First-principles data

Calculations on tetragonal CsInCl$_{3}$ [I4/m] with r2SCANh yield a formation energy of -1.75 eV per atom.
In the lab, LaV2Al20 (Fd-3m) shows a = 14.622 Å (CeCr2Al20-type cubic, powder, 300 K, X-ray diffraction). Calculations on cubic LaV$_{2}$Al$_{20}$ [Fd$\bar{3}$m] with RPBE yield a lattice constant a of 14.693 Å.
Calculations on cubic BST50 (BaSrTi$_{2}$O$_{6}$) [Fm$\bar{3}$m] with B3LYP yield a formation energy of -3.38 eV per atom.
In the lab, RbSc(SeO3)2 (P63mc) shows an optical gap of 4.9 eV (298 K, UV-vis diffuse reflectance). With LC-ωPBE, we obtain for hexagonal RbSc(SeO$_{3}$)$_{2}$ [P6$_{3}$mc] (single point on the r2SCAN geometry) a calculated least direct gap of 11.56 eV.
With SCAN, we obtain for kalininite (zinc thiochromite) a spin moment of Cr of 2.70 μB.
When Co2MnSi (Fm-3m) is measured, a = 5.66 Å (polycrystal, 295 K, X-ray diffraction). Calculations on Heusler Co$_{2}$MnSi with AM05 yield a lattice constant a of 5.553 Å.
Measurements on Ca2Fe2O5 (Pnma) find a formation enthalpy of -2133.8 kJ/mol (298 K). With DFT (r2SCAN), we obtain for Ca2Fe2O5 [Pnma] a formation energy of -2.42 eV per atom.
Calculations on 1T-nickel ditelluride [P$\bar{3}$m1] with PBE+U yield a longitudinal speed of sound of 3.15 km/s, a transverse speed of sound of 1.51 km/s and a Debye temperature of 162 K.
Experimentally, CsNO3 (P31) has a formation enthalpy of -506 kJ/mol (298 K). Calculations on trigonal cesium nitrate (CsNO$_{3}$) [P3$_{1}$] with revTPSS yield a formation energy of -0.96 eV per atom.
Experiment gives KB6 (Pm-3m) a = 4.233 Å (cubic). Calculations on KB6 [Pm-3m] with MS2 yield a lattice constant a of 4.198 Å.
Measurements on CuCl (F-43m) find a highest zone-centre phonon of 166 cm⁻¹ (4.2 K, inelastic neutron scattering). Calculations on zinc blende copper(I) chloride [F$\bar{4}$3m] with PBE0 (remark: without LO-TO splitting) yield a highest zone-center phonon of 147 cm⁻¹.
In experiments on Ba2YInSe5 (Cmc21), the band gap is 2.31 eV (powder, diffuse reflectance). Calculations on orthorhombic Ba$_{2}$YInSe$_{5}$ [Cmc2$_{1}$] (structure relaxed with r2SCAN+rVV10) with DD-RSH-CAM with spin-orbit coupling yield a calculated band gap of 2.38 eV.
In experiments on CdO (Fm-3m), the formation enthalpy is -61.7 kcal/mol, or -1.34 eV/atom (monteponite, 298 K). Calculations on monteponite (cadmium oxide) with DFT (PBE) yield a formation energy of -1.01 eV per atom.
Experimentally, ZnF2 (P42/mnm) has a band gap of 7.0 eV. Calculations on rutile zinc fluoride with OFR2 yield a calculated least direct gap of 3.52 eV.
Experiment gives Cs2SO4 (Pnma) a formation enthalpy of -1443 kJ/mol (orthorhombic). Calculations on beta-cesium sulfate with RPBE yield a formation energy of -1.72 eV per atom.
In experiments on CaMgSi2O6 (C2/c), the static permittivity is 7.16 (diopside). With DFT (PBEsol), we obtain for diopside (calcium magnesium metasilicate) a static dielectric constant of 8.6.